{"compound": "Sc5AuZn4", "space_group": "P4/mmm", "method": "r²SCAN", "cell volume per atom [Å3/atom]": 19}
{"compound": "TlPbPS4", "space_group": "P21/m", "method": "r²SCAN+rVV10", "cell volume per atom [Å3/atom]": 25, "expt.": "TlPbPS4 (Pnma): volume 25.05 Å³/atom (293 K, diffraction)"}
{"compound": "Sc3Pt2Ag3", "space_group": "P-62m", "method": "r²SCAN", "cell volume per atom [Å3/atom]": 19}
{"compound": "HgNp(PO4)2", "space_group": "C2/m", "method": "r²SCAN", "cell volume per atom [Å3/atom]": 16}
{"compound": "CaPt4As6", "space_group": "C2/c", "method": "r²SCAN", "cell volume per atom [Å3/atom]": 20}
{"compound": "Ga2VBr2Cl6", "space_group": "P-3", "method": "r²SCAN+U+rVV10", "cell volume per atom [Å3/atom]": 31}
{"compound": "CoPdSi4", "space_group": "R-3m", "method": "r²SCAN", "cell volume per atom [Å3/atom]": 14}
{"compound": "trigonal silver fulminate (AgCNO)", "method": "r²SCAN", "cell volume per atom [Å3/atom]": 17, "expt.": "volume 16.27 Å³/atom (diffraction)"}
{"compound": "C7H17EuO11", "space_group": "P-1", "method": "r²SCAN+rVV10", "cell volume per atom [Å3/atom]": 9}
{"compound": "Fe2I5Br", "space_group": "P1", "method": "r²SCAN+U+rVV10", "cell volume per atom [Å3/atom]": 38}
{"compound": "YAcAu2Si2", "space_group": "P-3m1", "method": "r²SCAN", "cell volume per atom [Å3/atom]": 23}
{"compound": "Ca8MgZn2", "space_group": "C2/m", "method": "r²SCAN", "cell volume per atom [Å3/atom]": 35}
{"compound": "Sc4Si2C", "space_group": "C2/m", "method": "r²SCAN", "cell volume per atom [Å3/atom]": 17}
{"compound": "BaV2O6", "space_group": "P-31m", "method": "r²SCAN", "cell volume per atom [Å3/atom]": 14}
{"compound": "K2SnHBr5", "space_group": "Cmc2_1", "method": "r²SCAN+rVV10", "cell volume per atom [Å3/atom]": 30}
{"compound": "Cs2HgCd2Se4", "space_group": "C2/m", "method": "r²SCAN+rVV10", "cell volume per atom [Å3/atom]": 31}
{"compound": "LaY3Co", "space_group": "Pm-3m", "method": "r²SCAN", "cell volume per atom [Å3/atom]": 31}
{"compound": "Cs2EuH4", "space_group": "I4/mmm", "method": "r²SCAN+rVV10", "cell volume per atom [Å3/atom]": 25}
{"compound": "Zr2Rh5Si", "space_group": "Pbam", "method": "r²SCAN", "cell volume per atom [Å3/atom]": 15}
{"compound": "Sc2ZrAuN", "space_group": "P4/mmm", "method": "r²SCAN", "cell volume per atom [Å3/atom]": 17}
{"compound": "La4RhSi", "space_group": "C2/c", "method": "r²SCAN", "cell volume per atom [Å3/atom]": 29}
{"compound": "RbMn2Cl5", "space_group": "Cmcm", "method": "r²SCAN+U+rVV10", "cell volume per atom [Å3/atom]": 25}
{"compound": "YThOsGa", "space_group": "Amm2", "method": "r²SCAN", "cell volume per atom [Å3/atom]": 23}
{"compound": "TaNiRuIr", "space_group": "Pmmm", "method": "r²SCAN", "cell volume per atom [Å3/atom]": 14}